Computed values

Crystal & Symmetry & Case & measured & Method & Calculated energy gap [eV] \\
\hline
cubic TlPtHfLi & #216 & - & - & DFT-HSE06 & 1.3 \\
orthorhombic CdSr$_2$Sb$_2$ & #36 & uniaxially strained by +1% along [001] & - & revM11 & 5.1 \\
scheelite-type LuVO4 & I41/a & +1% biaxial strain in the (110) plane, other dimensions held & unstrained LuVO4 (I41/amd): band gap 3.8 eV (single crystal) & DFT-HSE06 & 4.1 \\
half-Heusler IrTiSb & - & uniaxially strained by +1.2% along [110] & unstrained IrTiSb (F-43m): optical gap 2.4 eV (diffuse reflectance) & DD-RSH-CAM & 1.5 \\
tetragonal Rh$_2$Sr$_2$GeSi & #99 & - & - & DFT-r2SCAN & 0.0 \\
CaMg5P4 & P-3m1 & - & - & HSEsol & 1.9 \\
tetragonal MoYGe & #129 & fixed YTaGe cell & - & DFT-HSE06 & 0.0 \\
tetragonal GaPtTiSc & #99 & - & - & PBEsol+DMFT & 0.0 \\